In3GaP4 (Amm2) by GGA-PBEsol => formation energy -0.2 eV/atom
MgHgS2 (Pmc21) by r²SCAN => formation energy -0.9 eV/atom
Ru5Cu intermetallic (P-62m) by HSE => density of states within about 0.2 eV of the Fermi level 0.649 states/eV per atom, shear modulus (Hill average) 147.8 GPa, Young's modulus (Hill average) 384.8 GPa, elastic constant C11 554.9 GPa, elastic constant C12 224.8 GPa, elastic constant C13 186.0 GPa
Ca2AuN (R-3m) by GGA-PBEsol (remark: without LO-TO splitting) => highest zone-center phonon 408 cm-1
In4GaBAs6 (C222) by PET-OMat-S (machine-learned potential) => elastic Debye temperature 267.2 K
AuAg2 intermetallic (Immm) by TM => density of states within about 0.2 eV of the Fermi level 0.253 states/eV per atom, mean Fermi velocity 12.24 10⁵ m/s
SiGe13 (I-4m2) by HSE => electron effective mass 0.14 m_e
ordered Mg0.25Hg0.75Se0.25Te0.75 (R3m), -1.6% (0001) biaxial strain by SOGGA => volume 32 Å³/atom
Cd2Zn3STe4 (R3m) by Stillinger-Weber (force field) => bulk modulus 52 GPa
potassium tin hafnium selenide (K2SnHfSe4) (P2/m) by PET-MAD-S 1.6 (machine-learned potential) => bulk modulus 39 GPa
cobalt tin fluoride (CoSnF6) (R-3) by PET-OMat-S (machine-learned potential) => volume 14 Å³/atom [lab value: volume 13.65 Å³/atom (diffraction)]
ordered Cd2Ta0.5Nb0.5N3 (C2) by HISS => elastic Debye temperature 311.4 K
barium magnesium phosphide (BaMg5P4) (P-3m1), under uniaxial strain of +0.75% in the [1-100] direction by vdW-DF2 => theoretical smallest direct gap 1.510 eV
LaRh2Si2C (I4/mmm), same cell size and shape as LaRh2Si2N by r²SCAN => density of states within about 0.2 eV of the Fermi level 0.404 states/eV per atom
ScZnIn (F-43m) by MS-PBEl => density of states within about 0.2 eV of the Fermi level 0.234 states/eV per atom, mean Fermi velocity 4.209 10⁵ m/s
Cu2PSe4 (I-42m) by HSE (remark: doubtful: it includes the strain energy of another functional's geometry) => formation energy -0.2 eV/atom
NaIn3P2Te2 (P-4m2), -1% (001) biaxial strain by CHGNet 0.3.0+D3(BJ) (machine-learned potential) (remark: without LO-TO splitting) => highest zone-center phonon 270 cm-1
V2TaSn intermetallic (Cmcm) by HSE => volume 16 Å³/atom
CdBeSSe (Pmn2_1) by r²SCAN+D3(BJ)-ATM => mean electronic relative permittivity 5.625, long-wavelength refractive index (mean over directions) 2.372
Ta2Fe2MoNi intermetallic (C2/m) by HSE => density of states within about 0.4 eV of the Fermi level 0.559 states/eV per atom, spin polarisation near the Fermi level 4.15 %, largest spin moment on one atom 3.204 μB
scandium aluminum nitride (Sc5AlN6) (Pmmm) by HSE => volume 11 Å³/atom
barium manganese arsenide (BaMnAs) (P4/nmm), same cell size and shape as BaMnP by HSE => density of states within about 0.2 eV of the Fermi level 0.189 states/eV per atom, spin polarisation near the Fermi level -6.89 %, largest spin moment on one atom 4.211 μB
manganese nitride (Mn2N) (P6_3/mmc) by TPSS => density of states within about 0.2 eV of the Fermi level 0.897 states/eV per atom
La2SbAs (R-3m) by r²SCAN => formation energy -1.7 eV/atom
LiCu2VS3Se (Cm) by GGA-PBEsol (remark: doubtful) => hole mass (harmonic mean over directions) 0.781 m_e
ordered Ba3Sn0.5Ge0.5O (Fm-3m) by AM05 (remark: doubtful: the cell and its end members may not have kept one structure) => energy of mixing from Ba3SnO and Ba3GeO in the Pm-3m structure 2.393 meV/atom
LiSb3O4Br2 (Amm2), same cell size and shape as LiSb3O4Cl2 by GGA-PBEsol (remark: without LO-TO splitting) => highest zone-center phonon 557 cm-1
barium magnesium lead sulfide (BaMg2Pb3S6) (C2/m) by GGA-PBEsol => volume 24 Å³/atom
Ca4Cu3AuGa2 intermetallic (Cm) by HSE12s => volume 22 Å³/atom
SnSi6C (P3m1), at 15 GPa by PET-MAD-S 1.6 (machine-learned potential) (remark: without LO-TO splitting) => highest zone-center phonon 687 cm-1
RbNbSe3 (Cmc21), -1% biaxial strain in the (001) plane by r²SCAN => longest distance from Se to its first shell of neighbours 2.901 Å, strain normal to the (001) plane 0.175 %
MgPb4Se2S3 (Imm2) by r²SCAN => hole mass (harmonic mean over directions) 0.238 m_e, highest zone-centre vibration of the computed cell 262.1 cm⁻¹